[PBE+D4] GaAgSeTe (#123): ΔEf = -0.18 eV per atom
[PBE] TiHfCaSrO6 (#216): ΔEf = -3.15 eV per atom
[PBEsol] Sn4CoTh (#63) (remark: doubtful: it relaxed to a cell whose proportions differ from the given one's by over 8%): ΔEf = -0.33 eV per atom
[PET-OMAD-S (machine-learned potential)] Ge3Si (#115): ΔEf = 0.01 eV per atom
[MACE-MPA-0 (machine-learned potential)] CaHfCo5Ni5 (Cmm2): ΔEf = -0.06 eV per atom
[PET-MAD-S 1.6 (machine-learned potential)] CsAsF6 (#148): ΔEf = -2.69 eV per atom
[r2SCAN] VTiW2O8 (#47) (remark: doubtful): ΔEf = -2.48 eV per atom
[r2SCAN] NaSbO3 (#221): ΔEf = -1.66 eV per atom
[SevenNet-0 (machine-learned potential)] Al4TiC4 (P-3m1): ΔEf = -0.29 eV per atom
[PET-OMat-S (machine-learned potential)] Co4FeZnS8 (#216): ΔEf = -0.45 eV per atom
[PBE] SnAg3 (#221): ΔEf = 0.03 eV per atom [measured: SnAg3 (Pmmn): formation enthalpy = -16.8 kJ/mol (298 K)]
[LDA] In2PAs (P-4m2): ΔEf = -0.21 eV per atom
[PBEsol] Ru3MoTi2Si3 (#38): ΔEf = -0.71 eV per atom
[LAK] η-AuSn4 (Ccce) (remark: doubtful: it includes the strain energy of another functional's geometry): ΔEf = 0.23 eV per atom [measured: AuSn4 (phase not stated): formation enthalpy = -9.25 kcal/mol (298.15 K)]
[rev-vdW-DF2] RePtSe4 (#156): ΔEf = -0.13 eV per atom
[r2SCAN] Al2Ni4NbTi (#166) (remark: doubtful: it includes the strain energy of another functional's geometry): ΔEf = -0.54 eV per atom
[PET-OMat-S (machine-learned potential)] Sn2AuCu2Pd (#107): ΔEf = -0.18 eV per atom
[PBE] Al3Ga3N4As2 (#8): ΔEf = -0.44 eV per atom
[MACE-MPA-0 (machine-learned potential)] Zn2Cd2MgO5 (#160): ΔEf = -1.59 eV per atom
[PBE] Sn3SrBa2O9 (#123): ΔEf = -2.16 eV per atom
[LDA] Cu3Au-type Pt3Sc (remark: doubtful: it includes the strain energy of another functional's geometry): ΔEf = -1.04 eV per atom [measured: formation enthalpy = -380 kJ/mol, or -0.98 eV/atom]
[PBE] double perovskite TaScBa2O6 (#225), ordered, space group P4/mmm, 100% unlike pairs (remark: doubtful: it includes the strain energy of another functional's geometry): ΔEf = -3.22 eV per atom
[MACE-MPA-0 (machine-learned potential)] B2AlN3 (#8): ΔEf = -0.98 eV per atom
[revPBE+D3(BJ)] Na3K2F5 (R-3m): ΔEf = -2.92 eV per atom